Simulation summary

According to DFT (LDA), Th2N2Se [I4/mmm] has a computed lowest direct band-gap energy E_dir of 1.687 eV.
At the HSE06@PBE level, Si3GeO8 [P4/mmm] shows a computed band-gap energy of 2.25 eV.
At the DFT (r2SCAN) level, NbSb2 (niobium diantimonide) [C2/m] shows a volume of 22.9 Å³/atom. Experiment gives it a volume of 22.25 Å³/atom (130 K, diffraction).
According to DFT-PBE, ZrSSe [R3m] (on the lattice of SnSSe) has a computed band-gap energy of 0.28 eV. In the lab, ZrSSe (P-3m1) shows a band gap of 1.46 eV (single crystal, n-type, approximate).
At the DFT (r2SCAN) level, CdZn3S2Te2 [Cmm2] (biaxial ε_∥ = +2%, (010) plane) shows an E_strain of 5.971 meV atom⁻¹ and an avg. in-plane stress (+ = tension) of 1.957 GPa.
At the HSE06@PBE level, ilmenite-type sodium niobate [R-3] (-2% [11-20] uniaxial strain) shows a computed band-gap energy of 5.98 eV. Experiment gives unstrained NaNbO3 (Pbcm) a band gap of 3.4 eV (photoconductivity).
According to DFT-PBE, iridium platinum silicide (IrPtSi2) [P21/m] (biaxial ε_∥ = -1.5%, (001) plane) has a volume of 14.7 Å³/atom.
According to DFT-PBEsol, eta-diiron carbide (biaxial ε_∥ = -1.5%, (100) plane) has a D(E) averaged from about 0.2 eV below to about 0.2 eV above E_F of 0.828 states/eV per atom, a near-E_F spin polarization of -50.49 %, a largest atomic spin magnetic moment of 1.519 Bohr magnetons and an avg. in-plane stress (+ = tension) of -4.867 GPa.
At the DFT (r2SCAN) level, tin tungsten oxide (SnWO5) [Pmc21] (-2% [001] uniaxial strain) shows a static dielectric constant ε_0 of 8.3.
According to DFT-PBE, CoPtNi2Si4 [Pm] (+1% biaxial strain in the (010) plane) has a distance from cobalt to the furthest atom in its first coordination sphere of 2.836 Å and an out-of-plane strain normal to (010) of -1.381 %.
At the DFT-PBE level, gallium aluminum nitride (Ga2AlN3) [R3] shows a computed lowest direct band-gap energy E_dir of 2.405 eV. In experiments on Ga2AlN3 (alloy, P63mc), the band gap is 4.09 eV (film, photoluminescence peak).
At the revPBE level, tetrataenite (NiFe) (+1% [001] uniaxial strain) shows a volume of 11.7 Å³/atom. Measurements on unstrained NiFe (P4/mmm) find a volume of 11.49 Å³/atom (diffraction).
According to rev-vdW-DF2, Sn4S3Se4Te [P3m1] (-1.5% [0001] uniaxial strain) has a D(E) averaged from about 0.4 eV below to about 0.4 eV above E_F of 0.189 states/eV per atom, an E_strain of 0.544 meV atom⁻¹ and a uniaxial tensile stress (negative in compression) of -0.431 GPa.
According to PW91, a sheet of PbBi2Se4 (+3% uniaxial strain in its plane, at right angles to a shortest lattice vector, other dimensions held) has a CBM effective mass of 0.11 m_0.
At the PBE0@PBE level, Ca2CdSnCl8 [P4mm] (at 3 GPa) shows a computed lowest direct band-gap energy E_dir of 4.004 eV.
According to DFT-PBEsol, lanthanum yttrium tantalum oxide (La2YTaO7) [Cmmm] (at a pressure of 5 GPa) has an a of 7.297 Å, a unit-cell edge length b of 10.80 Å, a lattice constant c of 3.893 Å, a density of 7.139 g cm⁻³, an average nearest-neighbor distance ⟨d_NN⟩ of 2.123 Å and a smallest first-neighbour distance of yttrium of 2.346 Å.
At the DFT (r2SCAN) level, cubic perovskite PbSnO3 [Pm-3m] shows a volume of 13.6 Å³/atom. Experiment gives PbSnO3 (Fd-3m) a volume of 15.39 Å³/atom (diffraction).
At the DFT-PBE level, half-Heusler TiPtGe [F-43m] (+1.6% uniaxial strain along [001]) shows a min. optical phonon freq. at Γ (imag. as negative) of 185.3 1/cm, a one-third of the trace of the high-frequency dielectric tensor of 19.97 and a static refractive index n(0) averaged over directions of 4.469.
At the DFT-PBE level, tantalum tungsten nitride (TaW2N3) [R32] shows a D(E) averaged from about 0.2 eV below to about 0.2 eV above E_F of 0.462 states/eV per atom.
According to TPSS, lead germanide (PbGe) [F-43m] (with the lattice vectors of SnGe) has a D(E) averaged from about 0.2 eV below to about 0.2 eV above E_F of 0.133 states/eV per atom.
According to PBE+D3(BJ), HfZrS3Se [P3m1] has an a of 3.642 Å, a lattice constant c of 11.65 Å, a density of 5.520 g cm⁻³, an average nearest-neighbor distance ⟨d_NN⟩ of 2.567 Å, a smallest first-neighbour distance of sulfur of 2.542 Å and a distance from sulfur to the furthest atom in its first coordination sphere of 2.546 Å.
At the SevenNet-0 (machine-learned potential) level, ordered Cd0.5Zn0.5S [P-6m2] (remark: doubtful: it includes the strain energy of another functional's geometry) shows a formation energy of -0.45 eV per atom.
At the revPBE level, barium lead hafnium oxide (BaPbHf2O6) [Pmm2] (remark: doubtful: it includes the strain energy of another functional's geometry) shows a formation energy of -2.75 eV per atom.
At the DFT-PBEsol level, barium tin titanium oxide (Ba2SnTiO6) [Fm-3m] (-1% [110] uniaxial strain) shows a density of 6.708 g cm⁻³, an average nearest-neighbor distance ⟨d_NN⟩ of 2.156 Å, a smallest first-neighbour distance of tin of 2.074 Å, a distance from tin to the furthest atom in its first coordination sphere of 2.087 Å and an average transverse strain of 0.240 %.
At the PW91 level, AgAuRe2O8 [I-4] (remark: doubtful) shows a directionally averaged hole effective mass (harmonic mean) of 2.242 m_0.
According to hybrid DFT (HSE06), gallium yttrium nitride (GaYN2) [P3m1] has a computed lowest direct band-gap energy E_dir of 2.162 eV.
At the PET-OMAD-S (machine-learned potential) level, ordered Ta0.4Nb0.6As [R-3m] shows a formation energy of -0.19 eV per atom.
According to PBE+D3(BJ), TeSe11 [C2] (biaxial ε_∥ = +2.4%, (001) plane) has a volume of 25.8 Å³/atom.
According to DFT-PBE, indium gallium aluminum antimonide (InGa3AlSb5) [R3m] has an elastic tensor component C44 of 23.12 GPa, a Poisson's ratio (Voigt–Reuss–Hill average) of 0.256, a hardness (Vickers, empirical estimate) of 3.817 GPa, a polycrystalline longitudinal elastic wave velocity v_l of 3.895 km s⁻¹, a S-wave velocity of the polycrystalline material of 2.230 km s⁻¹ and an elastic-constant Debye temperature T_D of 233.9 K.
According to PBE+D3(BJ), hexagonal lithium antimonide [P63/mmc] has a computed lowest direct band-gap energy E_dir of 1.852 eV. As measured, Li3Sb (Fm-3m) has a smallest direct gap of 3.1 eV (film, optical).
At the hybrid DFT (HSE06) level, a 2D form of ordered WS1.5Se0.5 (uniaxial ΔL/L_0 = -1% along the in-plane direction orthogonal to a shortest lattice vector) shows a computed lowest direct band-gap energy E_dir of 2.490 eV.
According to PET-MAD-S 1.6 (machine-learned potential), sodium magnesium fluoride (Na2MgF4) [I4/mmm] has a compression modulus of 62 GPa.